YbIrIn5 (P4/mmm): theory against experiment

Lattice constant c. Experiment gives 7.402 Å (diffraction). Calculations give 7.414 Å with DFT-r2SCAN.

Volume. Measurements give 22.57 Å³/atom (diffraction). Calculations give 22.86 Å³/atom with DFT-r2SCAN, 24.13 Å³/atom with LAK, 22.3 Å³/atom with DFT-PBEsol, 23.25 Å³/atom with r2SCAN-L and 23.83 Å³/atom with MACE-MPA-0 (machine-learned potential).

Lattice constant a. Measurements give 4.62 Å (diffraction). Calculations give 4.644 Å with DFT-r2SCAN.